Measurements on unstrained CdTe (F-43m) find a volume of 34.01 Å³/atom (diffraction). When zincblende CdTe (F-43m) (+4.5% uniaxial strain along [110]) is calculated with PET-OMat-S (machine-learned potential), the volume is 36.9 Å³/atom.
We ran SevenNet-0 (machine-learned potential) on CdGeAsSb (Cc) (remark: without LO-TO splitting) and found that its ω_max(Γ) is 211 cm-1.
We ran LDA on Pb2SnS2Se (P3m1) and found that its formation energy is -0.55 eV atom⁻¹.
We ran HSE on LaSrF5 (C2/c) and found that its electron effective mass m* is 0.69 m_0.
We ran PET-OMAD-S (machine-learned potential) on MoP (P-6m2) (+1.2% shear strain between [11-20] and [0001]) and found that its strain energy Es is 0.987 meV atom⁻¹ and its shear component of the stress tensor is 1.905 GPa.
We ran r²SCAN on ordered Mg0.75Cd0.25O (P4/mmm) and found that its computed min. direct gap is 3.453 eV.
When RhPtCuAl (Pmmm) is calculated with LDA (VWN), the electronic DOS in a window of about ±0.2 eV centered on the Fermi energy is 0.408 states/eV per atom and the average electron speed at the Fermi level is 3.689 10⁵ m/s.
We ran GGA-PBEsol on SbAsN6 (R3) (remark: without LO-TO splitting) and found that its ω_max(Γ) is 908 cm-1.
When ordered In0.5Al0.5As0.25P0.75 (P3m1) is calculated with r²SCAN, the formation energy is -0.50 eV atom⁻¹.
We ran SOGGA11 on GaTa3C2 (P63/mmc) and found that its volume is 13.6 Å³/atom.
When YIn2Te2S2 (Cm) (on the lattice of ScIn2Te2S2) is calculated with HISS, the electronic DOS in a window of about ±0.2 eV centered on the Fermi energy is 0.248 states/eV per atom.
We ran GGA-PBEsol on AgYSSe (Cmm2) (+2.25% uniaxial strain along [010], other dimensions held) (remark: doubtful) and found that its ⟨ε∞⟩ is 8.990 and its directionally averaged long-wavelength refractive index is 2.998.
We ran LAK on IrSb (P63/mmc) and found that its electronic DOS in a window of about ±0.2 eV centered on the Fermi energy is 0.439 states/eV per atom and its average electron speed at the Fermi level is 8.398 10⁵ m/s.
We ran r²SCAN on ordered In0.5Ga0.5Al2NAs2 (Cm) and found that its mean bond length at the In site for 3-fold coordination is 2.372 Å and its mean bond length at the Ga site for 3-fold coordination is 2.175 Å.
We ran r²SCAN on ordered Ba0.5Sr0.5Ag2 (Immm) and found that its electronic DOS in a window of about ±0.2 eV centered on the Fermi energy is 0.361 states/eV per atom.
When Co6RuFe2La3 (C2/m) is calculated with GGA-PBEsol (remark: doubtful: it relaxed to a cell whose proportions differ from the given one's by over 8%), the electronic DOS in a window of about ±0.4 eV centered on the Fermi energy is 1.069 states/eV per atom, the spin polarization near the Fermi level is -32.13 %, the Voigt–Reuss–Hill shear modulus is 42.52 GPa, the Young's modulus E in the Hill approximation is 113.0 GPa, the highest Gamma-point phonon wavenumber of the calculated cell is 295.1 cm-1 and the largest local spin magnetic moment μ_spin is 1.869 μB.